DFT results

Calculations on H4MgNi4 (I4/m, tetragonal) with GGA-PBEsol yield a formation energy of -0.20 eV per atom.
Calculations on BP (R3m, rhombohedral) with HSE yield a magnetic moment of 0.00 μB per atom.
Calculations on YB2C2 (P4/mbm) (spin-orbit: if heavy) with phonons alone in r2SCAN, at 300 K yield a phonon-limited resistivity at 300 K in r2SCAN, with any correction for spin-orbit coupling of 16.88 μΩ cm and a mean free path of electrons at 300 K in r2SCAN, with any correction for spin-orbit coupling of 9.9 nm.
Calculations on Be7HgTe10Zn2 (C2, monoclinic) with r2SCAN+rVV10 yield a formation energy of -0.42 eV per atom.
With r2SCAN+rVV10, we obtain for Ba3N (P63/mcm, hexagonal) a theoretical band gap of 0.00 eV. As measured, it has a band gap of 0 eV (metallic, no gap).
With r²SCAN, we obtain for ErNb2Ru4Sc (P4/mmm, tetragonal) a density of 10.12 g/cm³, an energy above competing phases of 27 meV/atom and a states at Fermi level of 0.14 per eV per atom.
Calculations on CdMnS2 (P3m1, trigonal) (temperature: 300) with Boltzmann equation in r2SCAN (remark: without scattering by spins) yield a mean lattice thermal conductivity at 300 K by the Boltzmann equation in r2SCAN of 8.35 W/(m K), a lattice thermal conductivity in r2SCAN at 300 K in the worst direction of 5.99 W/(m K) and a ratio of the lattice thermal conductivity in r2SCAN at 300 K in the best direction to that in the worst of 1.6.
Calculations on the NaPZn (001) surface (P4/nmm, tetragonal) with r²SCAN yield an ionization energy of 2.40 eV.
Calculations on Rb2KBi3O9 (P4/mmm) with r²SCAN yield a formation energy of -1.19 eV per atom.
With a learned potential, Reuss's bound at 300 K, on a structure that the potential relaxed and DFT didn't, we obtain for NiS2 (Fd-3m, cubic) a Reuss bulk modulus at 300 K by a learned potential of 60.3 GPa. In the lab, NiS2 (vaesite, Pa-3) shows a bulk modulus of 109 GPa (linear P-V fit to 4 GPa, static compression).
With Meep, on r2SCAN+rVV10 with the gap of HSE06, we obtain for AgIn2LiTe4 (I-4, tetragonal) a wire-grid extinction ratio at 248 nm of 41.2 dB and a wire-grid transmittance at 248 nm of 42 %.
Calculations on the (100) surface of ErWB4 (Pbam) with r²SCAN yield a surface energy of 2.92 J/m².